Calculations on Tl<sub>5</sub>CoFe<sub>4</sub> [P4/mmm] with DFT-LDA yield a magnetization M of 0.9 μ_B/atom.

Calculations on PuGa [I4/mmm] (+2.25% uniaxial strain along [110], other dimensions held) with GGA-PBEsol yield a magnetization M of 2.7 μ_B/atom.

With optPBE-vdW, we obtain for Y3MnAl3Ga2 [P-62m] a magnetization M of 0.3 μ_B/atom.

With PBEsol+SOC, we obtain for CoGaGe [P4/nmm] a magnetization M of 0.2 μ_B/atom.

With GGA-PBEsol, we obtain for Pt<sub>18</sub>Fe<sub>4</sub>CrV [I4/mmm] (remark: not the ground state) a magnetization M of 0.9 μ_B/atom.

Calculations on B20-type MnGe (+1% biaxial strain in the (111) plane) with r²SCAN yield a magnetization M of 1.3 μ_B/atom. As measured, unstrained MnGe (cubic B20 (FeSi type), P213) has a saturation moment per atom of 1 μB (ceramic, high-field magnetisation).

Calculations on MnCdTe<sub>2</sub> [Cm] (+2% biaxial strain in the (001) plane) with GGA-PBEsol yield a magnetization M of 0.0 μ_B/atom.

With GGA-PBEsol, we obtain for Ni<sub>4</sub>PdCo [C2/m] (-3% uniaxial strain along [100]) a magnetization M of 0.8 μ_B/atom.

With GGA-PBEsol, we obtain for TaTiO<sub>4</sub> [I-4m2] (-0.8% biaxial strain in the (001) plane) a magnetization M of 0.1 μ_B/atom.

With LAK, we obtain for stibivanite (Sb<sub>2</sub>VO<sub>5</sub>) [C2/c] (spins ferromagnetic) a magnetization M of 0.1 μ_B/atom.

Calculations on Ag<sub>3</sub>Ti<sub>2</sub> [I4/mmm] with AM05 yield a magnetization M of 0.3 μ_B/atom.

Calculations on Co<sub>4</sub>IrTi [F-43m] (+2.4% uniaxial strain along [001], other dimensions held) with GGA-PBEsol yield a magnetization M of 1.0 μ_B/atom.

With HSE, we obtain for Nb<sub>2</sub>Cu<sub>2</sub>O<sub>7</sub> [C2/m] a magnetization M of 0.2 μ_B/atom.

Calculations on LiSmPd2P2 [P-3m1] with GGA-PBEsol yield a magnetization M of 0.9 μ_B/atom.

Calculations on MnPdP [Pmmn] (spins parallel) with HSE yield a magnetization M of 0.8 μ_B/atom.

Calculations on PdCo<sub>3</sub> [Pmmn] (on the lattice of Co3Ni) with r²SCAN yield a magnetization M of 1.4 μ_B/atom.

With r²SCAN, we obtain for Ir<sub>4</sub>Mn<sub>5</sub> [I4/mmm] (at 3 GPa) (remark: not the ground state) a magnetization M of 1.5 μ_B/atom.

With DFT-LDA, we obtain for Fe2P2O7 [C2/m] (-0.5% uniaxial strain along [010]) a magnetization M of 0.7 μ_B/atom.

Calculations on V<sub>2</sub>LaO<sub>6</sub> [C2/m] (-1.5% biaxial strain in the (010) plane) with GGA-PBEsol yield a magnetization M of 0.1 μ_B/atom.

Calculations on Pd<sub>2</sub>Co<sub>3</sub> [P4/mmm] with BEEF-vdW yield a magnetization M of 1.2 μ_B/atom.

Calculations on CuZn<sub>7</sub>O<sub>8</sub> [P4/mmm] with WC yield a magnetization M of 0.0 μ_B/atom.

Calculations on PtNi<sub>7</sub> [P4/mmm] with GGA-PBEsol yield a magnetization M of 0.6 μ_B/atom.

Calculations on VO<sub>2</sub> [C2/m] (on the lattice of MnO2) with r²SCAN yield a magnetization M of 0.3 μ_B/atom.

With HSE, we obtain for Ga<sub>2</sub>Au<sub>4</sub>FeMn [P4/mmm] (on the lattice of MnFePt4Ga2) a magnetization M of 1.0 μ_B/atom.

Calculations on SrOsF6 [R-3] with r²SCAN yield a magnetization M of 0.2 μ_B/atom.

With HSE, we obtain for brownmillerite Fe<sub>2</sub>Sr<sub>2</sub>O<sub>5</sub> [Pbcm] (-0.8% uniaxial strain along [010]) a magnetization M of 1.1 μ_B/atom.

Calculations on CoSr<sub>2</sub>O<sub>3</sub>Cl [P4/nmm] (spins alternating (100) planes) with GGA-PBEsol yield a magnetization M of 0.0 μ_B/atom.

Calculations on IrCo<sub>5</sub> [P4/mmm] (-1.5% biaxial strain in the (001) plane, other dimensions held) with OFR2 yield a magnetization M of 1.3 μ_B/atom.

Calculations on VTe<sub>2</sub> [P-3m1] with DFT-LDA yield a magnetization M of 0.0 μ_B/atom.

With HSE, we obtain for VMo<sub>3</sub>Se<sub>3</sub>Te<sub>5</sub> [P3m1] (at 1.5 GPa) a magnetization M of 0.1 μ_B/atom.

With rMS-RPBEl, we obtain for Ni4Pt4Cu [I4/mmm] a magnetization M of 0.5 μ_B/atom.

With HSE, we obtain for Co<sub>2</sub>Fe<sub>3</sub>Mn<sub>2</sub> [Cm] (+5.4% shear strain between [010] and [001]) a magnetization M of 2.7 μ_B/atom.